DFT results

| crystal | space group | system | expt. | theory | remark | result |
|---|---|---|---|---|---|---|
| titanium bismuth oxide TiBiO₃ | Pm3̄m, #221 | - | - | DFT-LDA | doubtful: it includes the strain energy of another functional's geometry | enthalpy of formation -2.33 eV/atom |
| GaBP₂ | R3m, #160 | +2% equibiaxial strain in (0001) | - | PET-OMAD-S (machine-learned potential) | - | minimum optical phonon frequency ω_min at the Γ point (imaginary modes negative) 117.3 cm⁻¹ |
| tantalum niobium tungsten carbide Ta₂NbWC₄ | R3m, #160 | [11̄00]–[112̄0] shear strain: +1.5% | - | revPBE | - | computed band gap E_g 0.00 eV |
| yttrium rhodium carbide YRh₃C | Pm3̄m, #221 | - | - | MACE-MPA-0 (machine-learned potential) | - | mean atomic volume 14.5 Å^3/atom |
| CdZnSe2 | R3m | - | CdZnSe2 (alloy, F-43m): band gap 2.1 eV (experimental value quoted from Adachi's 2009 compilation) | HSE06@PBE | - | computed band gap E_g 1.58 eV |
| scandium aluminum nitride Sc₂AlN₃ | I4/mmm, #139 | - | - | GGA-PBEsol | - | bulk modulus 217 GPa |
| Mn2Co2N | Cmmm | - | - | GGA-PBE | - | mean atomic volume 10.4 Å^3/atom |
| Ga3AlN4 | Cm | +2% biaxial strain in the (100) plane | - | DFT-LDA | - | electron band mass 0.21 m_e |
| sodium lithium tantalum oxide NaLiTa₂O₆ | R3, #146 | - | - | HSE | - | computed minimum direct energy gap 6.185 eV |
| ZrHfSe4 | P-4m2 | - | - | GGA-PBE | - | mean atomic volume 24.1 Å^3/atom |
| CdI2-type MgCl₂ | - | +0.5% equibiaxial strain in (0001) | - | PBEsol+D3(BJ) | - | direction-averaged hole mass m_h (harmonic mean) 0.945 m_e; E_strain 0.282 meV/atom; average in-plane stress (tensile positive) 0.426 GPa |
| lead tin oxide PbSnO₃ | P4mm, #99 | - | PbSnO3 (Fd-3m): band gap 2.8 eV (powder, UV-vis diffuse reflectance) | GGA-PBE | - | computed minimum direct energy gap 1.770 eV |
| orthorhombic PtSi | Pnma | -1.2% biaxial strain in the (001) plane | - | GGA-PBE | - | distance from silicon to the furthest atom in its first coordination sphere 2.854 angstrom; relative change in the (001) interplanar spacing 1.165 % |
| CuBS2 | I-42d | +2.4% biaxial strain in the (001) plane, other dimensions held | - | GLLB-SC | - | electron band mass 0.43 m_e |
| GaBPSb | Pmm2 | - | - | DFT-LDA | without LO-TO splitting | highest-frequency Γ mode without LO–TO splitting 713 cm⁻¹ |
| TaSiC₂ | P3m1, #156 | - | - | GGA-PBEsol | - | enthalpy of formation 0.02 eV/atom |